First-principles data

2H-WSSe, +1% (0001) biaxial strain
functional: GW (G₀W₀@LDA)
calculated VBM–CBM gap: 1.4 eV
measured: WSSe (P3m1): optical gap 1.9 eV (film, 1 layer, 0 K, photoluminescence)

tetragonal CdZn2O3 (I-4m2), (001) plane strained biaxially by +1.5%, remaining dimensions unchanged
functional: GGA-PBEsol
E(ε) − E(0): 4.370 meV/atom
average in-plane stress (σxx + σyy)/2 (tensile > 0): 3.716 GPa

rhombohedral InGaAl2O6 (R3), -2.4% (10-10) biaxial strain
functional: LDA
conduction-band effective mass: 0.33 m0

orthorhombic LaYAl2O6 (Imm2), [001] axis strained uniaxially by -3%
functional: GGA-PBEsol
lattice parameter along the a axis: 5.307 Å
lattice parameter b: 7.557 Å
lattice constant c: 5.151 Å
crystal density: 6.073 g/cm^3
⟨dNN⟩: 1.963 Å
shortest Al nearest-neighbour distance: 1.871 Å

cubic CsRbPtCl6 (F-43m), 8 GPa
functional: GGA-PBE
V/N: 23 Å³/atom

monoclinic Ge7Si (C2/m), -0.5% (001) biaxial strain
functional: Tersoff (force field)
V/N: 22 Å³/atom

orthorhombic Pb2TiSnO6 (Amm2)
functional: GGA-PBE
lattice parameter along the a axis: 3.999 Å
lattice parameter b: 7.997 Å
lattice constant c: 8.693 Å
crystal density: 8.088 g/cm^3
⟨dNN⟩: 2.051 Å

monoclinic Ru3CoNi4 (P2/m)
functional: GGA-PBEsol
lattice parameter along the a axis: 4.425 Å
lattice parameter b: 2.527 Å
lattice constant c: 8.409 Å
crystal density: 10.69 g/cm^3
⟨dNN⟩: 2.513 Å
β angle of the conventional unit cell: 99.50 degrees

hexagonal AlB2N3 (P63/mcm)
functional: LDA
remark: doubtful: it includes the strain energy of another functional's geometry
ΔHf: -1.3 eV per atom

Cr3Fe3Sn2 (P-6m2)
functional: PET-OMat-S (machine-learned potential)
ΔHf: 0.2 eV per atom

trigonal Si2CGe (P3m1)
functional: GGA-PBEsol
V/N: 15 Å³/atom

orthorhombic Pb4SSe3 (Imma)
functional: GGA-PBEsol
crystal density: 8.288 g/cm^3
⟨dNN⟩: 2.987 Å
lattice parameter along the a axis: 6.010 Å
lattice parameter b: 6.010 Å
lattice constant c: 24.36 Å

monoclinic Ga5As4Sb (Cm)
functional: HSE06@PBE
calculated direct gap Eg,dir: 0.859 eV

In2AlP2Sb (Imm2), -1% biaxial strain in the (001) plane
functional: GGA-PBEsol
E(ε) − E(0): 1.672 meV/atom
average in-plane stress (σxx + σyy)/2 (tensile > 0): -0.903 GPa

trigonal CdZnS2 (P3m1), +2.4% (10-10) biaxial strain
functional: PBE0@PBE
calculated VBM–CBM gap: 2.7 eV

In2SeS (Pmn21)
functional: RPBE+D3
conduction-band effective mass: 0.27 m0

monoclinic ZrTi6N7 (C2/m), +0.75% (001) biaxial strain
functional: GFN1-xTB (tight binding)
E(ε) − E(0): 1.751 meV/atom
average in-plane stress (σxx + σyy)/2 (tensile > 0): 2.990 GPa

rhombohedral YAlO3 (R3m)
functional: PBE+D3(BJ)
V/N: 13 Å³/atom
measured: YAlO3 (P63/mmc): volume 12.34 Å³/atom (diffraction)

tetragonal Zn2SSe (P-4m2), +2.4% (110) biaxial strain
functional: PET-OMat-S+D3(BJ) (machine-learned potential)
frequency of the lowest Γ-point optical mode (negative values denote imaginary frequencies): 75.42 1/cm

rhombohedral NiFe (R-3m), (0001) plane strained biaxially by +1.6%, remaining dimensions unchanged
functional: GGA-PBE
net magnetic moment μ: 1.6 Bohr magnetons per atom
measured: unstrained NiFe (alloy, Fm-3m): saturation moment per atom 1.64 μB (magnetic induction)

tetragonal ZrTaPdZn (P4mm)
functional: GGA-PBEsol
density of states N(E) averaged over approximately EF ± 0.2 eV: 0.986 states/eV per atom
average Fermi velocity: 3.427 10⁵ m/s

ZrSSe, sheet
functional: GGA-PBEsol
lattice parameter along the a axis: 3.682 Å
lattice parameter b: 6.375 Å
⟨dNN⟩: 2.589 Å
vertical distance between the top and bottom atoms: 3.238 Å

tetragonal SrTiO3 (I4/mcm), +1% uniaxial strain along [001]
functional: r²SCAN
E(ε) − E(0): 0.976 meV/atom
uniaxial stress σ (positive in tension): 2.629 GPa

MgSnGe2N4 (Cm)
functional: r²SCAN
lattice parameter along the a axis: 8.958 Å
lattice parameter b: 5.598 Å
lattice constant c: 5.119 Å
crystal density: 5.318 g/cm^3
⟨dNN⟩: 1.909 Å
β angle of the conventional unit cell: 123.1 degrees

hexagonal ZrMoN2 (P-6m2), -2% (10-10) biaxial strain
functional: GGA-PBE
remark: doubtful
average Fermi velocity: 2.604 10⁵ m/s

hexagonal TiSiC2 (P63mc)
functional: GLLB-SC
mh* (harmonic average over directions): 0.922 m0

h-BN, 1 GPa
functional: rev-vdW-DF2
conduction-band effective mass: 0.49 m0

monoclinic SbGaNP (Pm)
functional: r2SCAN+D4
density of states N(E) averaged over approximately EF ± 0.2 eV: 0.094 states/eV per atom

orthorhombic Cs2PtCl3F3 (Fmm2)
functional: r²SCAN
ΔHf: -1.9 eV per atom

orthorhombic Cs4HFBr2 (Cmmm), (010) plane strained biaxially by -3.6%, remaining dimensions unchanged
functional: CHGNet 0.3.0+D3(BJ) (machine-learned potential)
E(ε) − E(0): 12.29 meV/atom
average in-plane stress (σxx + σyy)/2 (tensile > 0): -1.690 GPa

tetragonal MoVB2 (I41md)
functional: r²SCAN
remark: doubtful: it includes the strain energy of another functional's geometry
ΔHf: -0.7 eV per atom

antifluorite Na2Te, [111] axis strained uniaxially by +0.8%
functional: GW (G₀W₀@PBE)
calculated direct gap Eg,dir: 3.335 eV